Calculated properties

Q: What does PBE+D3(BJ) give for a sheet of InBiTe$_3$ (C2/m) (thickness of 2 layers) (remark: doubtful: the cells may differ in a second way, such as a distortion that only some of them made, so their differences needn't come from the stated change)?
A: The average nearest-neighbor distance is 2.957 angstrom, the thickness between the outermost atoms is 17.61 angstrom and the average layer spacing d$_{avg}$ is 10.01 angstrom.

Task: estimate the PBEsol result for Sn$_2$Pb$_2$S$_2$TeSe (Pm).
Answer: enthalpy of mixing ΔH$_{mix}$ from the R3m end members PbSnSSe and PbSnSTe 9.648 meV atom⁻¹

Q: What does vdW-DF give for Ge$_7$C (Cm)?
A: The E$_f$ is 0.30 eV atom⁻¹.

Task: estimate the PBE result for the (010) surface of Al$_3$Cu (R$\bar{3}$m) (8.4 Å slab) (remark: doubtful: it includes the strain energy of another functional's geometry).
Answer: surface energy γ 0.98 J/m2

Task: estimate the PBE result for the (11-20) surface of In2GaAlN4 (P3m1) (6.7 Å film).
Answer: ionization potential 5.44 eV

Q: What does HSE06@PBE give for the (11$\bar{2}$0) surface of ferroelectric lithium metaniobate (7.8 Å slab)?
A: The electron affinity is 3.42 eV.
As measured, LiNbO3 (R3c) has an electron affinity of 1.5 eV.

Q: What does MACE-MPA-0 (machine-learned potential) give for cubic spinel Rh$_2$CuO$_4$?
A: The V/N is 11.4 Å3/atom.
Experiment gives Rh2CuO4 (I41/amd) a volume of 10.76 Å³/atom (295 K, diffraction).

Q: What does PBE give for Al$_3$GaMg$_2$O$_8$ (C2/m)?
A: The calculated largest eigenvalue gap in the neighborhood of the Fermi level is 3.797 eV and the calculated ε(lowest unoccupied) − ε(highest occupied) is 3.797 eV.

Q: What does HSE06@PBE give for the (110) surface of rock-salt MgSe (Fm-3m) (3.9 Å film)?
A: The ionization potential is 5.94 eV.

Task: estimate the PBEsol result for In$_3$AlP$_2$O$_{10}$ (P1).
Answer: V/N 12.4 Å3/atom

Q: What does r2SCAN give for AlIn$_4$PAs$_4$ (Cm)?
A: The unit-cell parameter a is 14.02 angstrom, the b lattice parameter is 4.217 angstrom and the lattice parameter c is 10.36 angstrom.

Task: estimate the PET-OMat-S (machine-learned potential) result for the (010) surface of MoWNb (Fmm2) (9.0 Å slab).
Answer: surface energy γ 2.74 J/m2

Q: What does SevenNet-0 (machine-learned potential) give for TaTiO$_4$ (P2$_1$/c)?
A: The K$_0$ is 197 GPa.

Q: What does PBE give for the (101) facet of tetragonal HfNbO4 (P4/mmm) (8.7 Å slab)?
A: The DOS near E$_F$ (about ±0.2 eV) is 0.760 states/eV per atom.

Q: What does PET-OMat-S (machine-learned potential) give for Cd$_\text{Ga}$ in GaInSc$_2$O$_6$ (R3) (1-in-4 replacement)?
A: The substitution energy E$_{sub}$ is 2.89 eV.

Task: estimate the PBE result for the (110) surface of chalcopyrite CGSe (4.0 Å slab).
Answer: ionization potential 5.55 eV

Q: What does r2SCAN give for a neutral Cl vacancy (site 1 of 2) in a sheet of Zr4N4Cl3Br (36-atom cell)?
A: The ionization potential is 4.62 eV.

Q: What does r2SCAN give for AlY$_3$F$_{12}$ (Im$\bar{3}$m)?
A: The V/N is 18.4 Å3/atom.

Task: estimate the EAM (force field) result for the (110) surface of L10 PtPd (P4/mmm) (5.8 Å slab).
Answer: surface energy γ 1.99 J/m2

Task: estimate the PBEsol result for the (100) surface of MgCd$_2$Se$_3$ (I$\bar{4}$m2) (8.6 Å slab).
Answer: surface energy γ 0.38 J/m2

Q: What does PBEsol give for cubic tin(IV) oxide (Pa$\bar{3}$)?
A: The V/N is 11.2 Å3/atom.
When SnO2 (P42/mnm) is measured, the volume is 11.92 Å³/atom (diffraction).

Q: What does PBEsol give for neutral V$_\text{Y}$ in Cu$_2$Y (Imma) (24-atom supercell, Y-rich conditions)?
A: The E$_{form}$ is 3.16 eV.

Q: What does PET-OMAD-S (machine-learned potential) give for the (001) surface of rock salt scandium(III) nitride (Fm$\bar{3}$m) (9.0 Å slab)?
A: The surface energy γ is 1.36 J/m2.

Q: What does PBEsol give for the (110) surface of B2 AgMg (11.6 Å slab)?
A: The surface energy γ is 0.98 J/m2.